[HSE06 with spin-orbit coupling] Ca3SnSe4 [P4/mmm]: signed inversion gap at the HSE06 level (positive if normal, negative if inverted) = 0.62 eV, Eg (HSE06+SOC) = 0.61 eV, topological gap (HSE06) = 0.00 eV
[r2SCAN] BeCdSi2As4 [I-4]: BTE-calculated LTC along the a axis at 300 K using r2SCAN = 17.90 W/(m·K), κL along b at 300 K (r2SCAN, phonon BTE) = 17.90 W/(m·K), c-axis phonon thermal conductivity κph at T = 300 K (Boltzmann transport equation, r²SCAN meta-GGA) = 14.43 W/(m·K), mean free path above which phonons carry half of the heat at 300 K (Boltzmann transport, r²SCAN) = 295.3 nm, direction-averaged phonon thermal conductivity of the isotopically pure crystal at 300 K from the Boltzmann transport equation with r2SCAN = 17.17 W/(m·K), 4-phonon to total scattering rate ratio for heat-carrying modes (phonon BTE, r2SCAN, 300 K) = 8.8 %
[r²SCAN, with independent particles] Sc5BiSb4 [C2/m]: extinction coefficient k of the film at 365 nm = 2.46, film refractive index at 365 nm = 2.78
[DD-r²SCANH with spin-orbit coupling] BaLa2O4 [Pnma]: minimum direct energy gap less the fundamental gap with the dielectric-dependent hybrid DD-r²SCANH = 0.12 eV
[r2SCAN] lithium niobite (LiNbO2), gap: HSE06, wavelength: 800, thickness: 500: calculated Kane energy at the minimum direct band gap = 3.11 eV
[r2SCAN] AgMgGaTe3 [C222_1], temperature: 300, grain: 20: largest eigenvalue of κ_lat (r2SCAN, phonon BTE, T = 300 K) = 2.18 W/(m·K), direction-averaged phonon thermal conductivity of the isotopically pure crystal at 300 K from the Boltzmann transport equation with r2SCAN = 1.92 W/(m·K), 4-phonon to total scattering rate ratio for heat-carrying modes (phonon BTE, r2SCAN, 300 K) = 19.7 %, mean free path above which phonons carry half of the heat at 300 K (Boltzmann transport, r²SCAN) = 94.9 nm, BTE-calculated LTC along the a axis at 300 K using r2SCAN = 1.62 W/(m·K), κL along b at 300 K (r2SCAN, phonon BTE) = 1.90 W/(m·K)
[HSE06] Cu2GeSeS2 [Imm2], temperature: 300: κL along the highest-κL direction (BTE, HSE06, 300 K) = 4.20 W/(m·K), average lattice thermal conductivity without isotope scattering at 300 K from the Boltzmann transport equation using HSE06 = 3.54 W/(m·K), Γ_4ph/Γ_total of heat-carrying modes (300 K, BTE, HSE06) = 16.6 %, phonon mean free path at which the normalized cumulative κL reaches 0.5 (BTE with HSE06, T = 300 K) = 98.3 nm, κL along a at 300 K (HSE06, BTE) = 4.20 W/(m·K), HSE06-BTE κl ∥ b at 300 K = 3.38 W/(m·K)
[r2SCAN] LuTa3O9 [P21], no spin: cell volume per atom = 12.1 A^3/atom
[r2SCAN] YAlGeO5 [Pbam]: incompressibility = 199 GPa
[r²SCAN+rVV10] Zn2PN3 [Cmc2_1], (100) slab: γ_surf = 1.63 J m-2
[r2SCAN] LiMg2Ag2 [Cmcm], (110) surface: work function Φ = 3.25 eV
[r²SCAN+rVV10] MgAl2GeN4 [I-42m]: cell volume per atom = 11.0 A^3/atom
[HSE06] La3Sc2Ga3O12 garnet: net spin moment = 0.00 μB per atom
[r2SCAN] LaMg2ZnP3 [P6_3/mmc]: largest eigenvalue of κ_lat (r2SCAN, phonon BTE, T = 300 K) = 10.40 W/(m·K)
[r2SCAN] Sr2Cd6In [Cmcm]: incompressibility = 42 GPa
[phonons at Γ and the response to a field (r²SCAN)] HgZn2Te3 [Imm2], temperature: 600, bands: hse06, carriers: holes, doping: 19: static dielectric constant used in AMSET = 13.9, ħω_po = 15 meV
[r2SCAN] La4Te3 [I-43d], (321) slab: γ_surf = 0.79 J m-2
[r²SCAN, at 300 K with vibrations] MgSnP2 [I-42d]: V(300 K) from r2SCAN with phonon contributions = 25.18 A^3/atom
[r2SCAN] LaCdGa [C2/m]: modulus of rigidity (G) = 36 GPa, Young modulus = 89 GPa
[r²SCANh] RaSr3Ti4O12 [P4/mmm]: formation energy from the elements = -3.43 eV per atom
[r²SCAN, for one domain at 0 K] Mg4CdS5 [I-4m2]: unsigned longitudinal piezoelectric modulus d in the c direction = 0.0 pC/N
[r2SCAN] MgAl2SiN4 [Pmn2_1], temperature: 300: largest eigenvalue of κ_lat (r2SCAN, phonon BTE, T = 300 K) = 105.28 W/(m·K), direction-averaged phonon thermal conductivity of the isotopically pure crystal at 300 K from the Boltzmann transport equation with r2SCAN = 105.96 W/(m·K), 4-phonon to total scattering rate ratio for heat-carrying modes (phonon BTE, r2SCAN, 300 K) = 1.9 %, mean free path above which phonons carry half of the heat at 300 K (Boltzmann transport, r²SCAN) = 248.1 nm, BTE-calculated LTC along the a axis at 300 K using r2SCAN = 101.63 W/(m·K), κL along b at 300 K (r2SCAN, phonon BTE) = 97.24 W/(m·K)
[r2SCAN] HfNbB4 [Immm]: D_calc = 9.12 g/cc, decomposition energy ΔEd (compound minus competing phases) = -2 meV/atom, cohesive energy of the solid = 7.17 eV per atom, Fermi-level density of states = 0.24 per eV per atom
[r²SCAN+rVV10] Mg(OH)F [Pnma]: cell volume per atom = 8.8 A^3/atom; vs measured: volume 9.10 Å³/atom (diffraction)
[Boltzmann equation in r²SCAN+rVV10] ZrOTe [P4/nmm]: off-diagonal fraction κOD/κL at 300 K (BTE, r2SCAN) = 1.00 %, ratio of largest to smallest principal lattice thermal conductivity at 300 K from the phonon Boltzmann equation at the r²SCAN level = 6.50, lattice thermal conductivity along the least conductive direction at 300 K (BTE, r2SCAN) = 2.09 W/(m·K), ⟨Γ/ω⟩ (phonon BTE, r2SCAN, 300 K) = 1.70 %
[r2SCAN] BaTaO3 [Pm-3m]: minimum ħω_p over polarizations = 4.84 eV, ratio of the second-largest to the largest principal plasma energy = 1, solar absorptivity of a planar surface = 39 %, visible light transmittance of a film 10 nm thick = 85 %, plasmonic figure of merit −ε′/ε″ at 633 nm = 1.67, R(633 nm) = 58 %
[Boltzmann equation in r²SCAN+U] Zn3In2Te6 [R3]: proportion of κ_lat due to intermode phonon tunnelling at 300 K (Boltzmann transport, r²SCAN+U) = 2.30 %, lattice thermal conductivity anisotropy κ_max/κ_min at 300 K (r2SCAN+U, BTE) = 1.01, lattice thermal conductivity along the least conductive direction at 300 K (BTE, r2SCAN+U) = 3.02 W/(m·K), average phonon linewidth-to-frequency ratio at 300 K from the Boltzmann transport equation with r2SCAN+U = 1.56 %, r2SCAN+U direction-averaged lattice thermal conductivity κL at 300 K = 3.00 W/(m·K)
[Boltzmann transport with scattering in proportion to the density of states (r²SCAN's bands fitted to HSE06's, with spin-orbit coupling)] Mg2Si [Fm-3m], temperature: 900, bands: hse06, doping: 19: thermopower at n = 10¹⁹ cm⁻³ and T = 900 K with a scattering rate proportional to the density of states = -289 μV/K, Seebeck coefficient at 900 K and a hole concentration of 10¹⁹ cm⁻³ (scattering rate proportional to the DOS) = 113 μV/K
[r²SCAN+rVV10] chalcopyrite BeSiAs2 [I-42d], (100) surface: γ_surf = 1.26 J m-2
[r2SCAN] HfVSi [P4/nmm]: incompressibility = 172 GPa
[r2SCAN] ErFe5Al7 [Imm2]: incompressibility = 123 GPa
[r²SCAN+rVV10] Sc3ZrO [P4/mmm]: modulus of rigidity (G) = 38 GPa, Young modulus = 99 GPa